DFT results

Cd3Hg2S4Se (100) surface (space group I-4m2), 6.3 Å thin film by r2SCAN+D3(BJ) => VBM depth below vacuum 5.62 eV
Al2Nb2Ti3 (space group R-3m), neutral Nb-on-Ti antisite defect (NbTi) (next to 6 Al, 2 Nb and 6 Ti), 28 atoms per supercell by r2SCAN => near-Fermi-level density of states (DOS, window half-width ≈ 0.4 eV) 0.971 states/eV per atom
KRhTe2 (10-10) surface (space group P-3m1), 14.1 Å thin film by PBEsol => VBM depth below vacuum 3.98 eV
AlBiO3 (space group P4mm), Cd replacing Al (CdAl), substituted fraction x = 1/8 by PBEsol => substitution energy E_sub 6.74 eV
BaS3 (space group Aea2), (100) surface, 6.8 Å film by HSE06 => calculated direct gap Eg,dir 2.289 eV; vs lab value: BaS3 (P-421m): optical gap 2.6 eV (give or take 0.1, at room temperature, from a Tauc plot of transmittance, on a polycrystalline film)
Th3P4-type La3Se4, Zr replacing La (ZrLa), substituted fraction x = 1/12 by N12 => near-Fermi-level density of states (DOS, window half-width ≈ 0.4 eV) 0.951 states/eV per atom
AuCu3Zn4 (space group P4/mmm), neutral Cu-on-Au antisite defect (CuAu), 32 atoms per supercell, pure elements as reference by r2SCAN => energy of formation 0.34 eV
InN4ScY2 (space group C2/m), Sn replacing In (SnIn), substituted fraction x = 1/4 by r2SCAN => cell length a 21.97 Å, lattice parameter b 3.356 Å, c lattice constant 5.791 Å, average distance from the dopant site to its 6 nearest neighbors 2.313 Å, volumetric strain based on volume per atom -0.471 %
BaSn2SrZn2 (space group P-3m1) by optPBE-vdW => near-Fermi-level density of states (DOS, window half-width ≈ 0.2 eV) 0.250 states/eV per atom
Mo4Si3W (101) surface (space group I4/mcm), 4.4 Å thin film by HSE06 => E_vac − EF 4.53 eV
Al5AsSb4 (space group Imm2), (100) surface, 6.4 Å film by HSE12s+SOC (remark: doubtful: it includes the strain energy of another functional's geometry) => γ_surf 0.70 J/m2
Ge3N8Si2Sn (space group C2/m), neutral Ge vacancy defect (VGe) (6-fold site), 28 atoms per supercell, pure elements as reference by AM05 (remark: doubtful: it includes the strain energy of another functional's geometry) => energy of formation 6.42 eV
Bi2Ge3O9 (space group P63/m) by DD-r2SCANH => calculated largest spacing between adjacent energy levels near the Fermi level 5.747 eV, calculated energy gap between occupied and unoccupied states 5.747 eV
DyIn2Ni (001) surface (space group Cmcm), 3.7 Å thin film by HSE06 => near-Fermi-level density of states (DOS, window half-width ≈ 0.2 eV) 0.768 states/eV per atom, spin polarization near the Fermi level 16.12 %, maximum local spin moment 5.069 μ_B
B4CO4, (110) film, about 12 Å thick (on the ordered crystal's own axes), with Se for the outermost O by HISS => calculated direct gap Eg,dir 3.050 eV
S8SnTi2Zr (space group P2/m), Sb replacing Sn (SbSn), substituted fraction x = 1/4 by r2SCAN+D3(BJ)+SOC (remark: doubtful: it includes the strain energy of another functional's geometry) => substitution energy E_sub 0.81 eV
Zr6PdSe2 (space group P-62m), (10-10) surface, 12.9 Å film by r2SCAN => near-Fermi-level density of states (DOS, window half-width ≈ 0.2 eV) 0.920 states/eV per atom
As2In8P5Sb (space group Amm2), neutral Sb-on-In antisite defect (SbIn) (site 2 of 4), 32 atoms per supercell by optB88-vdW => calculated energy gap between occupied and unoccupied states 0.000 eV
Be3HgS4 (space group P-43m) by HSE06 => calculated band gap 3.44 eV
As3In4N (space group Amm2), neutral In vacancy defect (VIn) (next to 2 N), 32 atoms per supercell, pure elements as reference by PBEsol => energy of formation 2.26 eV
La6RhZn2 (space group P-62m), neutral Rh-on-Zn antisite, 27-atom cell by HSE06 => near-Fermi-level density of states (DOS, window half-width ≈ 0.4 eV) 0.975 states/eV per atom
orthorhombic perovskite potassium niobate, W replacing Nb (WNb), substituted fraction x = 1/6 by PBEsol => substitution energy E_sub 1.75 eV
BaMo6Te8 (space group R-3) by HSE06 (remark: doubtful: the average over energy may be far from the value at the Fermi level itself, and can even change the other way) => near-Fermi-level density of states (DOS, window half-width ≈ 0.4 eV) 0.285 states/eV per atom
PdNi5 (space group P-6m2), (11-20) surface, 7.6 Å film by PBEsol => magnetic moment 0.64 μ_B/atom
Cu3Ga3Hf2Ti (space group Amm2) by OFR2 (remark: doubtful: it includes the strain energy of another functional's geometry) => formation energy per atom -0.38 eV atom⁻¹
Tl2PdClBr3 (space group Amm2), (010) surface, 20.2 Å film by PBEsol => VBM depth below vacuum 4.87 eV
BaO10 (space group P4/mmm) by r2SCAN+D3(BJ) => calculated band gap 0.00 eV
Al2As5BGa2 (11-20) surface (space group R3m), 5.8 Å thin film by PBEsol => E_vac − EF 4.76 eV
Au2Cu13 (space group P-1) by PBEsol => near-Fermi-level density of states (DOS, window half-width ≈ 0.4 eV) 0.290 states/eV per atom, Hill-averaged shear modulus GH 47.65 GPa, aggregate Young's modulus Y (VRH) 130.6 GPa, VRH Poisson's ratio 0.371, polycrystalline longitudinal sound velocity 4.570 km/s, isotropic aggregate VS 2.072 km/s
Br5Li3Tl2 (space group C2/m) by PBEsol => lowest zone-center optical phonon frequency (negative if imaginary) 29.95 1/cm
WNi3Pt3Cu5 (space group Cm) by SevenNet-l3i5 (machine-learned potential) => isotropic aggregate VS 2.007 km/s, Debye temperature from elastic constants 286.7 K
YbHg2, (11-20) film, about 10 Å thick, with Mg for the outermost Hg by HSE06 => E_vac − EF 3.73 eV